[PBE] orthorhombic perovskite YScO3: crystallographic density Dx = 4.825 g/cc, mean nearest-neighbor separation = 2.132 angstrom, lattice parameter along the a axis = 5.741 angstrom, unit cell dimension b = 7.994 angstrom, unit-cell parameter c = 5.454 angstrom, shortest interatomic distance involving Sc = 2.093 angstrom [experiment: density = 4.931 g/cm³ (perovskite, from unit-cell volume)]
[GFN1-xTB (tight binding)] trigonal ordered Ga0.75Al0.25As (space group P3m1, #156), uniaxially strained by +2.4% along [0001]: strain energy = 4.349 meV per atom, uniaxial stress (+ tensile, − compressive) = 2.445 GPa
[PBEsol] monoclinic LiYO2, uniaxial ε_[010] = -3.6%, ε⊥ = 0: strain energy = 10.98 meV per atom, uniaxial stress (+ tensile, − compressive) = -7.541 GPa
[PBE] cubic LaTiPt2 (space group Fm-3m, #225) (remark: not the ground state): E_form = -0.64 eV atom⁻¹
[PBEsol] L12 TaCo3 (space group Pm-3m, #221): wavenumber of the lowest-lying optical phonon at the Brillouin zone centre (negative if imaginary) = 175.1 cm-1
[rev-vdW-DF2] 2H-WS2, at p = 0.5 GPa: calculated electronic band gap = 0.92 eV [experiment: WS2 (2H, P63/mmc) at ambient pressure: band gap = 1.35 eV]
[RPBE] cubic ordered Si0.5Sn0.5 (space group Fm-3m, #225): D(EF) = 0.547 states/eV per atom, mean carrier speed at the Fermi energy = 12.58 10⁵ m/s
[GW (G0W0 from PBE)] tetragonal LuNbO4 (space group P-4m2, #115) (remark: doubtful: the step to a band edge, which was taken from another method's bands, may not hold here): calculated electronic band gap = 1.19 eV